{"compound": "PrNi2Si2", "space_group": "I4/mmm", "method": "DFT-r2SCAN", "volume per atom [Å³ per atom]": 15.8, "lab value": "volume 15.72 Å³/atom (diffraction)"}
{"compound": "trigonal Bi4SiSe7", "space_group": "P-3m1", "method": "r2SCAN+rVV10", "volume per atom [Å³ per atom]": 27.6}
{"compound": "Na3Ir4Ge4", "space_group": "I-43m", "method": "DFT-r2SCAN", "shear modulus μ [GPa]": 45, "modulus of elasticity [GPa]": 119}
{"compound": "triclinic Ba8Pt8Te8SO47(01-1) surface", "space_group": "P1", "method": "DFT-r2SCAN", "remark": "may be polar", "surface energy [J/m^2]": 0.97}
{"compound": "TaRhSi", "space_group": "Pnma", "system": "(012) surface", "method": "DFT-r2SCAN", "surface energy [J/m^2]": 2.70}
{"compound": "CuAu-ordered InGaP2", "space_group": "P-4m2", "method": "DFT-HSE06", "computed minimum direct band gap [eV]": 1.76, "computed E_gap with SO coupling [eV]": 1.72, "lab value": "InGaP2 (phase not stated): band gap 1.8 eV; InGaP2 (alloy, F-43m): band gap 1.9 eV (295 K)"}
{"compound": "orthorhombic WRu6Ga5(010) surface", "space_group": "Cmmm", "method": "RPBE", "E_ads(H) from RPBE [eV]": -0.23, "E_ads(S) from RPBE [eV]": -1.26, "RPBE adsorption energy difference E_ads(H) − E_ads(S) [eV]": 1.03}
{"compound": "cubic RhPd7", "space_group": "Fm-3m", "method": "DFT-r2SCAN", "incompressibility [GPa]": 186}